## tetragonal CN$_2$Ti$_3$ (space group P4/nmm, #129)
DFT (PBEsol) results
average DOS within approximately ±0.4 eV of the Fermi level: 0.339 states/eV per atom

## rhombohedral ordered In$_{0.75}$Al$_{0.25}$As (space group R3m, #160), neutral arsenic-site vacancy (VAs) (site 6 of 8), 48-site supercell, all Δμ = 0 relative to the elemental phases
r2SCAN+D3(BJ)-ATM results
remark: doubtful: it includes the strain energy of another functional's geometry
E$_f$: 2.83 eV

## monoclinic AgCuPd$_4$Sn$_8$ (space group C2/m, #12)
PET-OMAD-S (machine-learned potential) results
V/N: 21.0 Å³ per atom

## orthorhombic Al$_2$As$_3$In$_2$P (space group Cmm2, #35)
HSE06 hybrid DFT results
G$_H$: 38.12 GPa
VRH-averaged elastic modulus E: 96.86 GPa
Poisson's ratio from the Hill-averaged bulk and shear moduli: 0.270
empirically estimated Vickers hardness: 5.756 GPa
longitudinal wave speed c$_L$ in a polycrystal: 5.176 km/s
shear sound speed (polycrystalline): 2.904 km/s

## InTe (space group Fm-3m), Fe substituting for In, 1 in 16
MGGAC results
average DOS within approximately ±0.4 eV of the Fermi level: 0.452 states/eV per atom
spin polarisation in the vicinity of the Fermi level: -12.80 %
net μ$_{spin}$ per cell: 3.133 μ_B
largest local spin magnetic moment μ$_{spin}$: 3.403 μ_B

## CaF2 (space group Fm-3m), Te substituting for Ca, 1 in 8
DFT-LDA results
net μ$_{spin}$ per cell: 2 μ_B
largest local spin magnetic moment μ$_{spin}$: 1.214 μ_B

## tetragonal Cu$_3$S$_4$Ti (space group I$\bar{4}$2m, #121), neutral sulfur antisite on the titanium site (STi), 32-atom supercell
r2SCAN meta-GGA results
average DOS within approximately ±0.4 eV of the Fermi level: 0.624 states/eV per atom

## tetragonal FeO$_6$ReSr$_2$
DFT (PBEsol) results
remark: doubtful
average DOS within approximately ±0.2 eV of the Fermi level: 0.243 states/eV per atom
spin polarisation in the vicinity of the Fermi level: -97.95 %
largest local spin magnetic moment μ$_{spin}$: 3.527 μ_B

## HfZrTiTe6 (space group Cm)
optPBE-vdW results
remark: doubtful: it includes the strain energy of another functional's geometry
formation energy: -0.81 eV/atom

## (11$\bar{2}$0) rhombohedral AlPdSr$_2$ surface (space group R3m, #160), 17.4 Å thick film
r2SCAN+SOC results
remark: doubtful: it includes the strain energy of another functional's geometry
E$_{surf}$: 0.64 J/m2

## rhombohedral Bi$_2$Se$_3$ (space group R$\bar{3}$m, #166), vanadium replacing bismuth, on 1 of 14 sublattice sites
rVV10 results
substitutional energy: 0.04 eV

## monoclinic Ag$_2$Rb$_2$S$_2$Se$_2$Zr (space group C2, #5), titanium replacing zirconium (TiZr), on 1 of 4 sublattice sites
PET-OMat-S+D3(BJ) (machine-learned potential) results
substitutional energy: 0.47 eV

## hexagonal Sc$_5$Si$_3$ (space group P6$_3$/mcm, #193), cadmium replacing scandium (CdSc) (15-fold site), on 1 of 20 sublattice sites
PET-OMAD-S (machine-learned potential) results
substitutional energy: 1.31 eV

## CdZn3Se2Te2 (space group P3m1)
HISS results
computed largest spacing between adjacent energy levels near the Fermi level: 1.250 eV
computed highest occupied to lowest unoccupied eigenvalue gap: 1.250 eV

## monoclinic CaCu$_2$O$_4$Sb$_2$Se$_2$ (space group C2/m, #12), germanium replacing antimony (GeSb), on 1 of 8 sublattice sites
r2SCAN meta-GGA results
average DOS within approximately ±0.4 eV of the Fermi level: 0.302 states/eV per atom

## CdI2-type SiS2 (space group P-3m1), Sn substituting for S, 1 in 48
rVV10 results
remark: doubtful
substitutional energy: 3.05 eV

## Cr (space group Pm-3n), Mg substituting for Cr (12-fold site), 6.25% Mg
r2SCAN meta-GGA results
average DOS within approximately ±0.4 eV of the Fermi level: 0.860 states/eV per atom

## GaAl2Sb3 (space group P2)
HSE06 hybrid DFT results
computed largest spacing between adjacent energy levels near the Fermi level: 1.296 eV
computed highest occupied to lowest unoccupied eigenvalue gap: 1.296 eV

## (110) tetragonal CoHf$_5$Ru$_4$ surface (space group P4/mmm, #123), 6.8 Å thick film
DFT (PBEsol) results
E$_{surf}$: 2.44 J/m2

## orthorhombic Au$_4$IrRhZn$_{10}$ (space group Cmmm, #65)
DFT-LDA results
remark: doubtful: it includes the strain energy of another functional's geometry
formation energy: -0.25 eV/atom

## (110) tetragonal AlCo$_2$SbTa$_2$ surface (space group I$\bar{4}$2d, #122), 4.1 Å thick film
DFT (PBEsol) results
E$_{surf}$: 2.38 J/m2

## tetragonal Ge$_4$TaZr$_5$ (space group P4/m, #83), neutral zirconium-site vacancy (VZr) (4-fold site), 30-site supercell, all Δμ = 0 relative to the elemental phases
r2SCAN meta-GGA results
E$_f$: 2.97 eV

## trigonal Co$_2$Fe$_2$Mn (space group P3m1, #156)
r2SCAN meta-GGA results
average DOS within approximately ±0.4 eV of the Fermi level: 0.930 states/eV per atom
spin polarisation in the vicinity of the Fermi level: -67.64 %
largest local spin magnetic moment μ$_{spin}$: 3.539 μ_B

## La4Ni3Pb4 (space group R3), K substituting for La (7-fold site), 1 in 12
vdW-DF-cx results
remark: doubtful: it includes the strain energy of another functional's geometry
substitutional energy: 1.25 eV

## (110) tetragonal Cr$_4$Ni$_5$Rh$_4$ surface (space group I4/m, #87), 13.0 Å thick film
DFT (PBEsol) results
remark: doubtful
average DOS within approximately ±0.2 eV of the Fermi level: 1.394 states/eV per atom
spin polarisation in the vicinity of the Fermi level: 15.76 %
largest local spin magnetic moment μ$_{spin}$: 2.566 μ_B

## (100) monoclinic Pd$_7$Sc$_3$ surface (space group C2/m, #12), 14.1 Å thick film
BEEF-vdW results
computed E$_g$: 0.00 eV

## Cd2Hg3S3Se2 (space group Imm2), (010) surface, 6.3 Å film
r2SCAN meta-GGA results
CBM depth below vacuum: 4.47 eV

## (10$\bar{1}$1) trigonal IrPdRh surface (space group P$\bar{3}$m1, #164), 9.2 Å thick film
HSE06 hybrid DFT results
remark: doubtful: it includes the strain energy of another functional's geometry
E$_{surf}$: 2.15 J/m2

## cubic GaRh$_7$ (space group Fm$\bar{3}$m, #225), tin replacing gallium (SnGa), on 1 of 4 sublattice sites
HSE06 hybrid DFT results
average DOS within approximately ±0.4 eV of the Fermi level: 0.664 states/eV per atom

## orthorhombic Ga$_4$Mo$_3$ (space group Immm, #71)
rev-vdW-DF2 results
average DOS within approximately ±0.4 eV of the Fermi level: 0.573 states/eV per atom

## hexagonal Ge$_2$Ti (space group P6$_2$22, #180)
r2SCAN meta-GGA results
V/N: 15.8 Å³ per atom
lab value: Ge2Ti (Fddd): volume 15.97 Å³/atom (diffraction)

## Pd3Au2AgSn6 (space group C2/m), Ga substituting for Sn (next to 2 Ag, 1 Au and 3 Pd), 1 in 18
r2SCAN meta-GGA results
substitutional energy: 0.03 eV